Computed values

Formula  Space group  Case  experiment  Theory  Remark  Result
CoFe  P-1  -  CoFe (Pm-3m): volume = 11.66 Å³/atom (diffraction)  PBE  -  volume 11.4 Å³ per atom
ordered Zr0.75Ti0.25O2  I-42m  +1.5% biaxial strain parallel to (001)  -  rigid-ion Morse (force field)  -  volume 11.5 Å³ per atom
4H-germanium  -  +1.2% biaxial strain parallel to (0001)  unstrained Ge (diamond type, Fd-3m): highest zone-centre phonon = 301 cm⁻¹ (Raman scattering)  Tersoff (force field)  without LO-TO splitting  highest zone-center phonon frequency 326 cm⁻¹
purple plague (gold dialuminide)  Fm-3m  -  volume = 18.00 Å³/atom (diffraction)  PET-OMAD-S (machine-learned potential)  -  volume 18.0 Å³ per atom
hcp elemental ruthenium  -  pressure: 4 GPa  -  revTPSS  -  density of states within about 0.2 eV of the Fermi level 0.763 states/eV per atom; mean Fermi velocity 7.022 10⁵ m/s
SrGaGeH  P3m1  -  -  PET-OMat-S (machine-learned potential)  -  volume 19.6 Å³ per atom
TiSi (titanium monosilicide)  Cmmm  -4.5% biaxial strain parallel to (001)  unstrained TiSi (Pnma): band gap = 0 eV (metallic, no gap)  PBE  -  computed band gap 0.00 eV
Rh2CoPtAl4  Cmmm  -  -  r2SCAN+rVV10  -  computed band gap 0.00 eV
Hf3CN2  P-3m1  -  -  PBE  -  resistivity times mean free path, ρλ (along c) 8.899 10⁻¹⁶ Ω m²
LaPb3  Pm-3m  -  volume = 30.16 Å³/atom (diffraction)  MACE-MPA-0 (machine-learned potential)  -  volume 30.5 Å³ per atom
ordered Sn0.25Si0.75  R3m  under uniaxial strain of -1.5% in the [0001] direction  -  GFN1-xTB (tight binding)  -  energy relative to the unstrained cell 2.003 meV/atom; uniaxial stress, positive in tension -1.823 GPa
HfWO5  I4mm  pressure: 4.5 GPa  -  PBE  -  change in volume -3.480 %